Ta substituting for Zn in Cu2ZnGeTe4 (I-4) (1 in 4) was studied in DFT-HSE06, where its theoretical widest gap in the density of states around EF equals 0.203 eV and its theoretical energy gap between occupied and unoccupied states equals 0.000 eV.

Within HSE06+D3, a Te atom occupying a Se lattice site (site 3 of 3) in In₅GaSe₃S₃ (P3m1, #156) (16.7% Te doping) is found to have a theoretical widest gap in the density of states around EF of 0.619 eV and a theoretical energy gap between occupied and unoccupied states of 0.619 eV.

In₄Al₂PAs₅ (P3m1, #156) was studied in SCAN0, where its theoretical widest gap in the density of states around EF equals 1.967 eV and its theoretical energy gap between occupied and unoccupied states equals 1.967 eV.

A Sb atom occupying a P lattice site (site 2 of 2) in CsSiP₂O₇F (P2₁, #4) (1 of 8 replaced) was studied in DFT-PBEsol (remark: doubtful: the cell isn't fully relaxed), where its theoretical widest gap in the density of states around EF equals 3.353 eV and its theoretical energy gap between occupied and unoccupied states equals 3.353 eV.

Within BEEF-vdW, a sheet of In₂S₂Se is found to have a theoretical widest gap in the density of states around EF of 0.785 eV and a theoretical energy gap between occupied and unoccupied states of 0.785 eV.

A neutral F vacancy in Rb₂MgMnF₆ (Fm-3m, #225) (periodic cell with 40 atoms) was studied in r²SCANh, where its theoretical widest gap in the density of states around EF equals 2.447 eV, its theoretical energy gap between occupied and unoccupied states equals 1.830 eV, its net μ_spin per cell equals 19 μ_B and its maximum spin magnetic moment on a single atom equals 4.469 μ_B.

An In atom occupying an Al lattice site in ordered Ga₀.₇₅Al₀.₂₅P₀.₅As₀.₅ (Amm2, #38) (1 of 4 replaced) was studied in TASK, where its theoretical widest gap in the density of states around EF equals 2.100 eV and its theoretical energy gap between occupied and unoccupied states equals 2.100 eV.

Within DD-r²SCANH, a Pt atom occupying a Mg lattice site in wurtzite MgSe (1 of 24 replaced) is found to have a theoretical widest gap in the density of states around EF of 2.411 eV, a theoretical energy gap between occupied and unoccupied states of 2.411 eV, a net μ_spin per cell of 2 μ_B and a maximum spin magnetic moment on a single atom of 1.094 μ_B. Experimentally, undoped MgSe (zincblende, F-43m) has a band gap of 4.0 eV.

Within r²SCAN0, As substituting for N (site 2 of 3) in Y2C3N6 (C2/m) (8.33% As) is found to have a theoretical widest gap in the density of states around EF of 3.949 eV and a theoretical energy gap between occupied and unoccupied states of 3.949 eV.

A Se atom occupying a Hg lattice site in zinc-blende HgTe (1 of 16 replaced) was studied in DFT-r2SCAN, where its theoretical widest gap in the density of states around EF equals 0.294 eV and its theoretical energy gap between occupied and unoccupied states equals 0.294 eV. Experiment gives undoped HgTe (F-43m) a band gap of 0 eV (a semimetal, at an unstated temperature).

Within DD-r²SCANH, rhombohedral perovskite BiAlO₃ is found to have a theoretical widest gap in the density of states around EF of 4.719 eV and a theoretical energy gap between occupied and unoccupied states of 4.719 eV.

A neutral Ga-on-In antisite (site 1 of 2) in In₂Ga₂Al₃Sb₇ (P1, #1) (periodic cell with 28 atoms) was studied in DFT-HSE06, where its theoretical widest gap in the density of states around EF equals 1.053 eV and its theoretical energy gap between occupied and unoccupied states equals 1.053 eV.

Within vdW-DF-cx, a Sr atom occupying a Ba lattice site (14-fold site) in BaGe₂P₂ (P4₂mc, #105) (1 of 8 replaced) is found to have a theoretical widest gap in the density of states around EF of 0.485 eV and a theoretical energy gap between occupied and unoccupied states of 0.485 eV.

A neutral Sr-on-Tl antisite (site 2 of 2) in ordered Ba₀.₅Sr₀.₅TlI₃ (R3, #146) (periodic cell with 30 atoms) was studied in DFT-HSE06, where its theoretical widest gap in the density of states around EF equals 3.348 eV, its theoretical energy gap between occupied and unoccupied states equals 0.895 eV, its net μ_spin per cell equals 1 μ_B and its maximum spin magnetic moment on a single atom equals 0.360 μ_B.

Within GW (G0W0@PBE), zircon-type ScVO₄ is found to have a theoretical widest gap in the density of states around EF of 4.699 eV and a theoretical energy gap between occupied and unoccupied states of 4.699 eV. Measurements on it find an optical gap of 3.49 eV (77 K, lowest band of the luminescence excitation spectrum).

Within DFT-HSE06, a Cu atom occupying a Cd lattice site (site 3 of 4) in ordered Mg₀.₁₂₅Cd₀.₅Zn₀.₃₇₅S (Cm, #8) (25% Cu doping) is found to have a theoretical widest gap in the density of states around EF of 2.139 eV and a theoretical energy gap between occupied and unoccupied states of 0.000 eV.

A neutral F vacancy in LiBrF₄ (I-4, #82) (periodic cell with 48 atoms) was studied in DFT-HSE06, where its theoretical widest gap in the density of states around EF equals 2.918 eV, its theoretical energy gap between occupied and unoccupied states equals 2.918 eV, its net μ_spin per cell equals 1 μ_B and its maximum spin magnetic moment on a single atom equals 0.357 μ_B.

A Hf atom occupying a Sc lattice site in MgScNO (P4/mmm, #123) (1 of 8 replaced) was studied in DFT-HSE06, where its theoretical widest gap in the density of states around EF equals 1.859 eV and its theoretical energy gap between occupied and unoccupied states equals 0.000 eV.

Within DFT-HSE06, a neutral O interstitial defect in In₂GaAl₃Sb₆ (Pm, #6) (periodic cell with 24 atoms) is found to have a theoretical widest gap in the density of states around EF of 1.135 eV and a theoretical energy gap between occupied and unoccupied states of 1.135 eV.

Within DFT-HSE06, a Si atom occupying a P lattice site in BaAs₂P (C2/m, #12) (1 of 8 replaced) is found to have a theoretical widest gap in the density of states around EF of 0.834 eV and a theoretical energy gap between occupied and unoccupied states of 0.000 eV.

A sheet of ordered W₀.₅Mo₀.₅STe was studied in DFT-HSE06, where its theoretical widest gap in the density of states around EF equals 1.648 eV and its theoretical energy gap between occupied and unoccupied states equals 1.648 eV.

An Al atom occupying a Mn lattice site in Ba₂MnS₃ (Pnma, #62) (25% Al doping) was studied in WC (remark: not the ground state; doubtful: the moment doesn't fit the electron count, so bands are partly filled on this k-mesh), where its theoretical widest gap in the density of states around EF equals 0.351 eV and its theoretical energy gap between occupied and unoccupied states equals 0.000 eV.

Within DFT-HSE06, MgSc₂HfN₄ (P2/m, #10) is found to have a theoretical widest gap in the density of states around EF of 0.757 eV and a theoretical energy gap between occupied and unoccupied states of 0.757 eV.

A Si atom occupying a P lattice site in SrCaMgPAs (Cmc2₁, #36) (1 of 6 replaced) was studied in DFT-HSE06, where its theoretical widest gap in the density of states around EF equals 0.898 eV, its theoretical energy gap between occupied and unoccupied states equals 0.519 eV, its net μ_spin per cell equals 1 μ_B and its maximum spin magnetic moment on a single atom equals 0.328 μ_B.

Sn substituting for Al in AlB2N2P (I-4m2) (11.1% Sn) was studied in DFT-HSE06, where its theoretical widest gap in the density of states around EF equals 1.712 eV and its theoretical energy gap between occupied and unoccupied states equals 0.000 eV.

Within WC, Te substituting for Br (5-fold site) in CsBeBr3 (C2/m) (1 in 24) is found to have a theoretical widest gap in the density of states around EF of 3.030 eV and a theoretical energy gap between occupied and unoccupied states of 0.321 eV.

Within DFT-r2SCAN, a Mg atom occupying a Ga lattice site (site 2 of 7) in ordered In₀.₁₂₅Ga₀.₈₇₅N (Pm, #6) (1 of 14 replaced) is found to have a theoretical widest gap in the density of states around EF of 1.892 eV and a theoretical energy gap between occupied and unoccupied states of 0.000 eV.

Within PBE0, In₂Ga₄P₃As₃ (P-4m2, #115) is found to have a theoretical widest gap in the density of states around EF of 1.990 eV and a theoretical energy gap between occupied and unoccupied states of 1.990 eV.

Within DFT-HSE06, a C atom occupying a Ge lattice site (site 3 of 5) in ordered Ge₀.₃₁₂₅Si₀.₆₈₇₅ (P3m1, #156) (1 of 20 replaced) is found to have a theoretical widest gap in the density of states around EF of 0.404 eV and a theoretical energy gap between occupied and unoccupied states of 0.404 eV.

Within GW (G0W0@r²SCAN), KZnP (P6₃/mmc, #194) is found to have a theoretical widest gap in the density of states around EF of 1.820 eV and a theoretical energy gap between occupied and unoccupied states of 1.820 eV.

A neutral Al vacancy (site 2 of 4) in ordered Ga₀.₁₂₅Al₀.₈₇₅As (Amm2, #38) (periodic cell with 64 atoms) was studied in DFT-r2SCAN, where its theoretical widest gap in the density of states around EF equals 1.175 eV and its theoretical energy gap between occupied and unoccupied states equals 0.287 eV.

An As atom occupying a Te lattice site (site 2 of 4) in Ge₇SSe₂Te₄ (Cm, #8) (1 of 12 replaced) was studied in DFT-HSE06, where its theoretical widest gap in the density of states around EF equals 0.492 eV and its theoretical energy gap between occupied and unoccupied states equals 0.000 eV.